DFT results

When zircon-type ScVO₄ (uniaxial [001] strain of -2.4%) is calculated with r2SCANh, the theoretical smallest direct gap is 4.040 eV and the median energy of optical transitions is 7.964 eV. In the lab, unstrained ScVO4 (I41/amd) shows an optical gap of 3.49 eV (77 K, lowest band of the luminescence excitation spectrum). When tetragonal Ti₈Ni [I4/mmm] is calculated with PBEsol, the E_form is -0.02 eV/atom. When orthorhombic CaMg [Pnma] is calculated with optPBE-vdW, the DOS within ~0.2 eV of EF is 0.759 states/eV per atom. We ran r2SCAN on cubic MoCoSi [F-43m] and found that its DOS within ~0.2 eV of EF is 1.002 states/eV per atom, its average vF is 1.982 10⁵ m/s, its DOS spin polarization near EF is 86.21 %, its polycrystalline shear modulus in the Voigt-Reuss-Hill approximation is 88.57 GPa, its VRH Young's modulus is 234.2 GPa and its maximum atom-resolved spin moment is 0.463 μB.